Computed values

[a Pourbaix diagram (r2SCAN, with tabulated energies of ions and oxides)] ScMg5 (P3m1, #156), pH: 7: driving force to decompose in water at pH 7 and 0 V = 4.49 eV per atom, share of its atoms other than O and H that dissolve or leave as gas at pH 7 and 0 V = 83 %, volume of the solids with oxygen that it turns into at pH 7 and 0 V, over its own = 0.2
[a Pourbaix diagram (r2SCAN, with tabulated energies of ions and oxides)] BaB4N5H (Pnma, #62), pH: 7: driving force to decompose in water at pH 7 and 0 V = 0.93 eV per atom, share of its atoms other than O and H that dissolve or leave as gas at pH 7 and 0 V = 100 %, volume of the solids with oxygen that it turns into at pH 7 and 0 V, over its own = 0.0